First-principles data

At the DFT (PBE) level, Ba1 Mg1 O6 Sr1 Te1 (space group #216) shows an energy of formation of -2.3 eV/atom. At the PET-OMat-S (machine-learned potential) level, Pb3 Se7 Zr2 (space group #139) shows an energy of formation of -0.7 eV/atom. According to MACE-MPA-0 (machine-learned potential), ordered Cd0.75Zn0.25S0.5Se0.5 (space group #8) has an energy of formation of -0.7 eV/atom. At the DFT (r2SCAN) level, Al1 N3 Sc2 (space group #12) shows an energy relative to the C2/m order with 50% unlike pairs of -49.83 meV/atom. According to DFT-LDA, Au1 In2 Sb1 Sn2 (space group #160) has a density of states within about 0.2 eV of the Fermi level of 0.418 states/eV per atom. At the DFT (PBEsol) level, Al1 Ca1 La1 O6 Ti1 (space group #216) shows an energy of formation of -3.3 eV/atom. At the rigid-ion Morse (force field) level, Ba2 O6 Sn1 Ti1 (space group #123) (-0.5% biaxial strain parallel to (110)) shows an energy relative to the unstrained cell of 0.695 meV/atom and a mean in-plane stress, positive in tension of -1.668 GPa. At the HSE06@PBE level, Cd5 Mg1 Te6 (space group #156) shows a calculated band gap of 1.7 eV. According to DFT (PBE), Cs2AgSbI6 (space group Fm-3m) has a volume of 45 Å³/atom. At the GLLB-SC level, Sn2HfS6 (space group P-3m1) shows a mean electron mass of 0.54 m_e. At the LAK level, PtNi3Si4 (space group Pmc21) (+2% uniaxial strain along [100]) shows a calculated band gap of 0.0 eV. At the PET-MAD-S 1.6 (machine-learned potential) level, Al4 As3 O16 P1 (space group #82) (uniaxial strain ε = -1.5% along [001]) shows a volume of 16 Å³/atom. According to revPBE, Ni1 Pd2 Ru1 Si4 (space group #6) has a density of states within about 0.2 eV of the Fermi level of 0.261 states/eV per atom. According to PET-OMat-S (machine-learned potential), As1 Ga3 N4 (space group #156) has a volume of 13 Å³/atom. At the PBE+D4 level, SrZnO2 (strontium zincate) (space group #62) (remark: doubtful: it includes the strain energy of another functional's geometry) shows an energy of formation of -2.2 eV/atom. At the DFT (r2SCAN) level, Al2 Cd1 Co2 O7 (space group #15) shows a net moment of 0.0 μB/atom. According to PET-OMat-S (machine-learned potential), Cd3 S2 Se1 (space group #157) has an energy of formation of -0.6 eV/atom. At the SevenNet-0 (machine-learned potential) level, Ag1 Ba2 In1 O4 (space group #123) (remark: without LO-TO splitting) shows a top optical phonon of 573 cm-1. According to PET-OMat-S (machine-learned potential), ordered RuGe0.25Si0.75 (space group #146) has a volume of 14 Å³/atom. According to DFT (PBEsol), Nb1 O4 Ru1 (space group #65) has a density of states within about 0.2 eV of the Fermi level of 0.682 states/eV per atom, a shear modulus (Hill average) of 79.09 GPa, a Young's modulus (Hill average) of 215.3 GPa, a Poisson's ratio (Hill average) of 0.361, a longitudinal speed of sound in a polycrystal of 7.491 km/s and a transverse speed of sound in a polycrystal of 3.496 km/s. At the r2SCAN+D3(BJ) level, silver monoiodide-IV (+3% biaxial strain parallel to (001)) shows a volume of 32 Å³/atom. Experiment gives unstrained AgI (P6mm) a volume of 34.45 Å³/atom (diffraction). According to PET-OMat-S (machine-learned potential), Cu3 Ni1 Ru1 (space group #107) has a volume of 12 Å³/atom. At the MACE-MPA-0 (machine-learned potential) level, Al1 Cu1 (space group #123) (+1.5% biaxial strain parallel to (001)) shows a volume of 13 Å³/atom. Measurements on unstrained Al1 Cu1 (C2/m) find a volume of 14.03 Å³/atom (diffraction). At the PBE+D3(BJ) level, Pt1 Se1 Te1 (space group #156) (at p = 1.5 GPa) shows a change in volume of -1.920 %. According to DFT (PBE), L11 CoPt (space group #166) has a density of states within about 0.2 eV of the Fermi level of 1.019 states/eV per atom, a mean Fermi velocity of 4.052 10⁵ m/s, a spin polarisation near the Fermi level of -64.65 % and a largest spin moment on one atom of 1.943 μB. As measured, CoPt (CuAuI type, P4/mmm) has an ordered moment of 1.6 μB (for Co, ordered). At the DFT (PBEsol) level, La1 Mn1 Si1 (space group #129) shows an energy of formation of -0.5 eV/atom. According to PET-OMat-S (machine-learned potential), ordered Sn0.5Ge0.5Si2N4 (space group #6) has a volume of 12 Å³/atom. According to DFT (PBEsol), beta-elemental tin has a resistivity times mean free path, ρλ (in the basal plane) of 7.760 10⁻¹⁶ Ω m² and a resistivity times mean free path, ρλ (along c) of 9.223 10⁻¹⁶ Ω m². At the DFT (PBEsol) level, a sheet of Br2 N2 Nb1 Y1 shows an energy of formation of -1.5 eV/atom. At the DFT (PBEsol) level, ordered Sn0.5Ge0.5Te (space group #12) (atomic ordering with R-3m symmetry) shows a volume of 28 Å³/atom. At the GFN1-xTB (tight binding) level, Ge9 Pb1 (space group #44) (uniaxial strain ε = -4.5% along [100]) shows a density of states within about 0.2 eV of the Fermi level of 0.090 states/eV per atom, an energy relative to the unstrained cell of 13.20 meV/atom and a uniaxial stress, positive in tension of -3.615 GPa. At the r2SCAN+rVV10 level, ScV2N2Br (space group P-6m2) shows a density of states within about 0.2 eV of the Fermi level of 0.703 states/eV per atom.